Crystal, Symmetry, System, Method, Remark, Result, observed
1:2 ordered perovskite Ba3MgNb2O9, -, -, r²SCAN+rVV10, -, static dielectric constant κ 35, "static permittivity 31 (ceramic, microwave frequency)"
MnPSe3, "R-3, No. 148", -, revPBE, it relaxed far from the starting structure, atomic volume 34 Å³/atom, -
B2 CsCl, -, based on the r²SCAN-rVV10 crystal structure, G0W0@HSE06, -, computed band gap Eg 8.6 eV, "band gap 8.3 eV (CsCl type, mostly low-temperature values)"
defect chalcopyrite CdGa2S4, I-4, on the r2SCAN structure, r²SCAN0, -, "computed smallest direct band-gap energy Eg,dir 4.28 eV", "smallest direct gap 3.25 eV (thiogallate, 300 K, forbidden transition, optical)"
parascandolaite (KMgF3), -, -, optB88-vdW, -, rigidity modulus μ of the isotropic aggregate 48.3 GPa; polycrystalline elastic modulus E 119 GPa; orientation-averaged Poisson's ratio 0.230; c11 139 GPa; c12 40.6 GPa; c13 40.6 GPa, "shear modulus 48.75 GPa (perovskite, single crystal, 293 K, Hill average of single-crystal constants, ultrasonic pulse), Poisson's ratio 0.233 (cubic perovskite, 293 K, Hill average of single-crystal elastic constants, ultrasonic pulse), C11 138.5 GPa (298 K, ultrasonic pulse superposition), C12 44.1 GPa (298 K, ultrasonic pulse superposition)"
rock-salt RbF, "Fm-3m, No. 225", -, r²SCAN+D4, -, highest zone-centre mode frequency (LO/TO splitting included) 275 1/cm; wavenumber of the LO mode at the zone centre 275 1/cm, "zone-centre LO phonon 286 cm⁻¹ (NaCl structure, 80 K, inelastic neutron scattering)"
rutile NiF2, P42/mnm, -, revTPSS, -, atomic volume 11 Å³/atom, volume 11.11 Å³/atom (diffraction)
spinel ZnCr2S4, "Fd-3m, No. 227", -, MS2, -, bulk modulus B0 98 GPa, "bulk modulus 96 GPa (300 K, synchrotron powder XRD in a diamond anvil cell with helium)"
1T-TiS2, "P-3m1, No. 164", -, r²SCAN+D3, -, heat of formation -1.5 eV per atom, "formation enthalpy -407.1 kJ/mol (hexagonal, 298 K)"
GdRh2Si2, "I4/mmm, No. 139", -, BLYP, -, heat of formation -1.0 eV per atom, -
RhSb3, "Im-3, No. 204", -, AM05, -, unit-cell edge length a 9.241 Å, "a = 9.229 Å (skutterudite, 298 K)"
rock-salt RbI, "Fm-3m, No. 225", based on the r²SCAN-rVV10 crystal structure, "r²SCAN+rVV10 with independent particles and HSE06's gap, at long wavelengths", -, RI 1.70; Δn 0.000, "refractive index 1.647 (single crystal, at 589 nm, 298 K)"
scheelite-type BaMoO4, I41/a, -, "optB88-vdW, under hydrostatic pressure", -, bulk modulus B0 64 GPa, "bulk modulus 56 GPa (scheelite, high-pressure synchrotron powder X-ray diffraction)"
Tl2Te, C2/c, -, r²SCAN+rVV10, -, atomic volume 33 Å³/atom, "volume 32.68 Å³/atom (293 K, diffraction)"
millerite (NiS), "R3m, No. 160", -, r²SCAN0, in its own antiferromagnetic order, net magnetization 0.0 Bohr magnetons per atom, -
Ta4AlC3, "P6_3/mmc, No. 194", -, HSE06, -, bulk modulus B0 258 GPa, "bulk modulus 261 GPa (powder, anvil cell compression)"